formula & symmetry & system & observed & method & bulk modulus [GPa] \\
\hline
Cu2GaBSe4 & I-4 & - & - & r²SCAN & 81 \\
beta-Mg2P2O7 & C2/m & - & - & r²SCAN & 130 \\
TaFeB$_{3}$ & Cmcm & - & - & r²SCAN & 269 \\
sulvanite copper niobium sulfide & - & - & - & r2SCAN+rVV10 & 46 \\
Li2CaSiS4 & I-42m & - & - & r²SCAN & 48 \\
Mg$_{2}$Ge$_{2}$AsP$_{3}$ & C2 & - & - & r²SCAN & 68 \\
Ti$_{4}$CN$_{3}$ & C2/m & - & - & r²SCAN & 288 \\
cubic double perovskite Sr$_{2}$ZnMoO$_{6}$ & - & no spin & - & r²SCAN & 154 \\
CuTaS$_{3}$ & Pnma & - & - & r2SCAN+rVV10 & 55 \\
Li$_{2}$BaSiTe$_{4}$ & I$\bar{4}$2m & - & - & r²SCAN & 28 \\
cadmium hafnate & Pnma & - & - & r²SCAN & 189 \\
HgGeTe & P3m1 & - & - & r2SCAN+rVV10 & 24 \\
Fe$_{7}$(AsO$_{4}$)$_{6}$ & P$\bar{1}$ & - & - & r2SCAN+U & 102 \\
LaPt$_{2}$GaSi & P4/nmm & - & - & r²SCAN & 142 \\
ordered ZnSe$_{0.25}$S$_{0.75}$ & I$\bar{4}$2m & - & - & r²SCAN & 75 \\
cubic cadmium fluoride & - & - & bulk modulus 105.4 GPa (adiabatic) & r²SCAN & 113 \\
ordered Zr$_{0.5}$Ti$_{1.5}$C & P$\bar{3}$m1 & - & - & r²SCAN & 133 \\
α-Cu3V2O8 & P-1 & - & bulk modulus 52 GPa (high-pressure synchrotron X-ray diffraction) & r2SCAN+U & 78 \\
Ca2ScTaO6 & P21/c & - & - & r²SCAN & 169 \\
Sc$_{5}$Co & C2/m & - & - & r²SCAN & 61 \\
LaAuSn$_{2}$ & P2$_{1}$/m & - & - & r²SCAN & 61 \\
Cd$_{2}$ZnTe$_{2}$Se & Cmc2$_{1}$ & - & - & r2SCAN+rVV10 & 49 \\
PtVO4 & Cmmm & - & - & r2SCAN+U & 265 \\
Ti6Ge5 & Ibam & - & - & DFT-LDA & 151 \\
AgWO$_{4}$ & P$\bar{1}$ & - & - & r2SCAN+U & 97 \\
zinc oxide & - & - & bulk modulus 143.5 GPa (hexagonal, single crystal, 293 K, Reuss value from single-crystal elastic constants) & r2SCAN+rVV10 & 154 \\
Co$_{2}$InGe & Fm$\bar{3}$m & - & - & r²SCAN & 150 \\
Nb$_{5}$Te$_{4}$ & I4/m & - & - & r²SCAN & 82 \\
scheelite-type strontium molybdate & I4$_{1}$/a & - & bulk modulus 69.86 GPa (298 K, adiabatic, Hill average from single-crystal elastic constants, ultrasonic pulse) & r²SCAN & 73 \\
HfAsTe & Immm & - & - & r2SCAN+rVV10 & 93 \\
CsNbN$_{2}$ & Fd$\bar{3}$m & - & - & r²SCAN & 104 \\
MnRu3Si8 & P4/mmm & - & - & r²SCAN & 188 \\